Computed values

CdMg2Sr (Cmcm) was studied in r²SCAN, where its volume equals 28.7 Å³/atom.
Within r2SCAN+rVV10, Tl2Te2Br (Immm) is found to have a volume of 33.8 Å³/atom.
Within r²SCAN, Ti6BeTe2 (P-62m) is found to have a volume of 17.3 Å³/atom.
Within r2SCAN+rVV10, NaPS3 (Pm) is found to have a volume of 21.3 Å³/atom.
Within r²SCAN, ZrTiC2 (R-3m) is found to have a volume of 11.6 Å³/atom.
Within r2SCAN+rVV10, CdTl4I2Br4 (P4/mnc) is found to have a volume of 33.0 Å³/atom.
Within r²SCAN, WBe3N4 (I-42m) is found to have a volume of 8.9 Å³/atom.
Within r²SCAN, CaAl2B6 (Pbam) is found to have a volume of 9.6 Å³/atom.
Within r²SCAN, NiSr2LiN2 (Pmmm) is found to have a volume of 17.4 Å³/atom.
bismuth sulfochloride (BiSCl) (Pnma) was studied in r²SCAN, where its volume equals 28.0 Å³/atom. In the lab, BiSCl (Pnma) shows a volume of 25.33 Å³/atom (diffraction).
Cu2RbCsO2 (Amm2) was studied in r2SCAN+rVV10, where its volume equals 24.1 Å³/atom.
Within r²SCAN, Cd2Ba (Imma) is found to have a volume of 31.8 Å³/atom.
PdV2S6 (C2/m) was studied in r2SCAN+rVV10, where its volume equals 17.6 Å³/atom.
RhLiF4 (Cmmm) was studied in r²SCAN, where its volume equals 11.1 Å³/atom.
AlY3S6 (R3) was studied in r²SCAN, where its volume equals 23.1 Å³/atom.
Within GGA-PBEsol, Cu5Li9Si5 (I-4) is found to have a volume of 12.3 Å³/atom.